Calculated properties

FeS2I [C2/m, monoclinic] (biaxially strained by +3% in the (001) plane) was studied in HSE06, where its largest spin moment on one atom equals 1.265 μB.
NiGaF6 [R-3] (spins alternating (10-10) planes) was studied in GGA-PBEsol, where its largest spin moment on one atom equals 0.812 μB and its energy relative to the ferromagnetic start equals -31.37 meV per Ni atom.
Cu2MnGeS4 [I-42m] was studied in r²SCAN, where its largest spin moment on one atom equals 4.323 μB. Measurements on Cu2MnGeS4 (Pmn21) find an ordered moment of 4.3 μB (for Mn, neutron diffraction).
CuFeBr2I2 [P1, triclinic] was studied in LDA, where its largest spin moment on one atom equals 3.423 μB.
Ti2V2SSe7 [P3m1, trigonal] (at the lattice parameters of Ti2Mo2SSe7) was studied in HSE06+D3(BJ), where its largest spin moment on one atom equals 1.278 μB.
CsVCl3 [P63/mmc] (+1% biaxial strain in the (0001) plane) was studied in r²SCAN (remark: doubtful: the run may have ended in a false, metastable or unconverged electronic or spin state), where its largest spin moment on one atom equals 2.003 μB, its energy relative to the unstrained cell equals 0.375 meV/atom and its mean in-plane stress, positive in tension equals 0.369 GPa. When unstrained CsVCl3 (CsNiCl3 type, P63/mmc) is measured, the ordered moment is 1.9 μB (single crystal, for V, extrapolated to 0 K).
Within PBEsol+SOC, Li3NpO4 [Fmmm, orthorhombic] is found to have a largest spin moment on one atom of 1.803 μB and a largest orbital moment on one atom, in size of 1.488 μB.
Within DD-r²SCANH, Sr3HfTiMnO9 [P3m1, trigonal] is found to have a largest spin moment on one atom of 2.884 μB.
Within GGA-PBEsol, Rb2FeBr5 [I4mm, tetragonal] (remark: not the ground state) is found to have a largest spin moment on one atom of 3.698 μB.
Within PBEsol+U+SOC, BeMnS2 [I-42d, tetragonal] is found to have a largest spin moment on one atom of 4.445 μB and a largest orbital moment on one atom, in size of 0.001 μB.
Within HSE06, CuZnS2O8 [C2/m, monoclinic] (biaxially strained by +2.25% in the (001) plane) is found to have a largest spin moment on one atom of 0.817 μB, an energy relative to the unstrained cell of 6.024 meV/atom and a mean in-plane stress, positive in tension of 3.674 GPa.
orthorhombic PVO4 [Cmcm, orthorhombic] (up-up-down-down antiferromagnetic order) was studied in PBEsol+U, where its largest spin moment on one atom equals 1.906 μB and its energy relative to the parallel start equals -8.014 meV per V atom. In experiments on PVO4 (Cmcm), the ordered moment is 0.8 μB (for V, at 2 K, by neutron diffraction, on a powder).
O'3-sodium nickel dioxide (biaxially strained by +1.5% in the (001) plane) was studied in LDA+U, where its largest spin moment on one atom equals 1.087 μB. In experiments on unstrained NaNiO2 (monoclinic Jahn-Teller distorted layered structure, C2/m), the ordered moment is 1 μB (powder, for Ni, neutron diffraction).
Within HLE16, BaZnMnO4 [Fmm2, orthorhombic] is found to have a largest spin moment on one atom of 3.308 μB.
Within HSE06, FeCoAl4O8 [F-43m, cubic] (at the lattice parameters of CdCoAl4O8) is found to have a largest spin moment on one atom of 3.648 μB.
LiFeSe2 [P63mc] was studied in r²SCAN, where its largest spin moment on one atom equals 1.164 μB.